Simulation summary

LDA run on Cu3IrZn8 (Pm-3m) finished: calculated Eg = 0.00 eV
r2SCAN run on ScAgSe2 (P-421m) finished: calculated Eg = 0.81 eV
HSE06+D3(BJ) run on orthorhombic C₂N₂Te₃ (Pnma), (100)-plane biaxial strain: +2.4% finished: calculated Eg = 2.37 eV
PBEsol run on trigonal HfZr₂SiC₄ (P3m1), pressurized to 10 GPa finished: calculated Eg = 0.55 eV
evGW0@r2SCAN run on monoclinic arsenic(II) sulfide (AsS) (C2/c), pressurized to 1.5 GPa finished: calculated Eg = 2.00 eV [observed: AsS (realgar, P21/c) at ambient pressure: band gap 2.5 eV]
HSE06 run on trigonal Hf₄ZrSe₈Te₂ (P3m1), pressurized to 4 GPa finished: calculated Eg = 0.00 eV
SCAN run on rock-salt NbC (Fm-3m), -0.8% biaxial strain in the (110) plane finished: calculated Eg = 0.00 eV [observed: unstrained NbC (Fm-3m): band gap 0 eV (a metal, no gap)]
HSE06 run on orthorhombic Au₆Sn₂Bi₃Sb (Amm2), uniaxial [001] strain of -0.8% finished: calculated Eg = 0.00 eV